[MEAM (force field)] FeCo4 (I4/mmm, #139), -1% uniaxial strain parallel to [100]: strain energy per atom = 0.863 meV atom⁻¹, uniaxial normal stress (compression negative) = -2.364 GPa
[GGA-PBE] ordered K2Se0.25S0.75 (Pm-3m, #221) (remark: without LO-TO splitting): highest optical phonon frequency at Γ = 170 1/cm
[GGA-PBE] HfNbCrN3 (P3m1, #156), uniaxially strained by +2% along [0001], zero transverse strain: calculated E_gap = 0.0 eV
[r²SCAN] RuCo2NiSi8 (Pmmm, #47), +1.5% biaxial strain in (001), no Poisson relaxation: mean density of states in a window of roughly ±0.4 eV centred on EF = 0.331 states/eV per atom, ⟨σ∥⟩ (tension positive) = 5.806 GPa
[GGA-PBE] H4NiO2BrCl (Cm): mean atomic volume = 14 Å³/atom
[PBE+D3(BJ)] WMoSSe3 (P3m1), -2.25% biaxial strain in the (0001) plane, other dimensions held: calculated E_gap = 0.7 eV
[PET-OMat-S (machine-learned potential)] TiCo (Pm-3m, #221), +1.5% biaxial strain in (001), no Poisson relaxation: strain energy per atom = 6.242 meV atom⁻¹, ⟨σ∥⟩ (tension positive) = 4.897 GPa
[HSE06@PBE] CSi3O8 (Cmmm, #65): calculated E_gap = 4.0 eV
[GGA-PBE] MnZnTe2 (Cm, #8): lattice constant a = 7.521 Å, lattice constant b = 4.404 Å, c = 7.667 Å, mass per unit volume = 5.196 g/cc, mean NN distance = 2.676 Å, β (conventional cell) = 109.1 °
[HSE06+D3(BJ)] TiSiC2 (R3m, #160), -1.6% uniaxial strain parallel to [0001]: calculated minimum vertical band gap = 2.283 eV
[MS2] galena (PbS), +2.25% equibiaxial strain in (001): mean atomic volume = 27 Å³/atom [expt.: unstrained PbS (Fm-3m): volume 25.86 Å³/atom (120 K, diffraction)]
[PBE+D3(BJ)] Li2PbGeS4 (I-4): directional harmonic mean hole mass ⟨1/mh*⟩⁻¹ = 0.954 m_0
[PET-OMAD-S (machine-learned potential)] RuCuAl4 (P4/mmm), +1.5% biaxial strain in the (110) plane: strain energy per atom = 4.560 meV atom⁻¹, ⟨σ∥⟩ (tension positive) = 2.882 GPa
[DFT-LDA] CdTe (P6_3/mmc, #194): mean density of states in a window of roughly ±0.2 eV centred on EF = 0.241 states/eV per atom, Fermi velocity averaged over the Fermi surface = 4.562 10⁵ m/s
[GGA-PBEsol] B1 InN, +2.4% equibiaxial strain in (001): mass per unit volume = 8.333 g/cc, mean NN distance = 2.274 Å, shortest In nearest-neighbour distance = 2.274 Å, maximum distance from In to its first-shell neighbors = 2.376 Å, strain perpendicular to the (001) plane = -1.994 % [expt.: unstrained InN (wurtzite, P63mc): density 6.81 g/cm³ (300 K)]
[MACE-MPA-0 (machine-learned potential)] ordered AlP0.75Sb0.25 (Amm2, #38): formation energy = -0.5 eV per atom
[PW91] ordered Pd2Ge0.5Si0.5 (P-6m2, #187): calculated E_gap = 0.0 eV
[DFT-LDA] Ca2H3PO6 (P-62m, #189): electron band mass = 0.47 m_0
[PET-OMAD-S (machine-learned potential)] Cd2ZnSeTe2 (P3m1, #156): wavenumber of the lowest-lying optical phonon at the Brillouin zone centre (negative if imaginary) = 20.26 1/cm
[GGA-PBEsol] GaAlNP (R3m), at 5 GPa: wavenumber of the lowest-lying optical phonon at the Brillouin zone centre (negative if imaginary) = 112.6 1/cm
[PBE+D3(BJ)] NaCdP (P6_3mc, #186) (remark: doubtful: the gap is so narrow that the bands may be inverted): directional harmonic mean hole mass ⟨1/mh*⟩⁻¹ = 0.242 m_0
[GGA-PBEsol] Y3Ga2Al3N8 (Cm), on the lattice of Y3Sc2Al3N8: mean NN distance = 2.124 Å, mean bond length between the Ga site and its 6 nearest neighbours = 2.236 Å
[PW91] Tl2Te5 (I4/m, #87): wavenumber of the lowest-lying optical phonon at the Brillouin zone centre (negative if imaginary) = 23.37 1/cm
[GGA-PBEsol] AuCu3-type ScIn3 (Pm-3m), -1.2% uniaxial strain along [111]: wavenumber of the lowest-lying optical phonon at the Brillouin zone centre (negative if imaginary) = 90.60 1/cm
[MACE-MPA-0 (machine-learned potential)] Li2ZnSnS4 (I-4, #82) (remark: without LO-TO splitting): highest optical phonon frequency at Γ = 359 1/cm
[PET-MAD-S 1.6 (machine-learned potential)] ordered Sc0.5In0.5N (C2/m, #12), -1% equibiaxial strain in (001): mean atomic volume = 12 Å³/atom
[GGA-PBE] anatase HfO2 (remark: without LO-TO splitting): highest optical phonon frequency at Γ = 639 1/cm [expt.: HfO2 (monoclinic, P21/c): highest zone-centre phonon 774 cm⁻¹ (highest Raman-active mode, Raman spectroscopy)]
[GGA-PBE] TiVO4 (I4_1md, #109): mean density of states in a window of roughly ±0.4 eV centred on EF = 0.314 states/eV per atom, spin polarisation of the electronic states near the Fermi level = 93.54 %, maximum atom-resolved spin moment = 0.757 μB
[GGA-PBEsol] LiAgH2O2 (Pma2, #28), external pressure of 6 GPa (remark: doubtful): c = 2.803 Å, mean NN distance = 1.360 Å
[GGA-PBEsol] ZrSi2O6 (C222, #21): mean atomic volume = 17 Å³/atom
[PET-OMat-S (machine-learned potential)] Ta3Ge2Si4 (C2, #5): formation energy = -0.4 eV per atom
[GGA-PBEsol] antiperovskite Fe3GaC: wavenumber of the lowest-lying optical phonon at the Brillouin zone centre (negative if imaginary) = 152.4 1/cm